Formula, Symmetry, System, Method, Remark, Result, experiment
PtN2, Pa-3, +1.6% biaxial strain in the (001) plane, TASK, -, mean electron mass 0.49 electron masses, -
RuAgF6, P-31c, -, DFT-HSE06, doubtful, hole mass (harmonic mean over directions) 3.098 m_e, -
Cs2SnPbSe6, P1, -, DFT-PBEsol, -, volume 35.0 Å³ per atom, -
Zr3Co3Zn2Hg, Amm2, -, DFT-r2SCAN, -, net moment 0.23 μB per atom, -
VWCN, P3m1, -, PET-MAD-S 1.6 (machine-learned potential), -, lowest optical phonon at the zone centre (negative if imaginary) 88.32 cm⁻¹, -
PuMn2, Fd-3m, -, DFT-PBEsol, -, lattice constant a 6.760 Å; density 15.22 g/cm³; mean distance to the nearest neighbour 2.527 Å, "PuMn2 (Cu2Mg type, Fd-3m): density = 11.95 g/cm³ (X-ray)"
NiAs-type NbS, -, -1.5% uniaxial strain along [1-100], PET-MAD-S 1.6 (machine-learned potential), -, volume 15.6 Å³ per atom, unstrained NbS (P63/mmc): volume = 15.42 Å³/atom (diffraction)
RbK4CuAs2, R-3m, on the lattice of RbK4CuSb2, rSCAN, -, calculated band gap 0.49 eV, -
Ca2CrSbO6, C2/m, -, DFT-PBEsol, -, hole mass (harmonic mean over directions) 2.268 m_e; largest spin moment on one atom 2.618 μB, "Ca2CrSbO6 (P21/c): ordered moment = 2.564 μB (for Cr, 2 K, neutron powder diffraction)"
Sr8AgN4, R-3m, -, DFT-PBEsol, -, volume 28.1 Å³ per atom, -
NbVMo4, P21/m, +2.4% biaxial strain in the (001) plane, DFT-HSE06, -, calculated band gap 0.00 eV, -
CsAuO, I4/mmm, -, DFT-r2SCAN, -, bulk modulus 27 GPa, -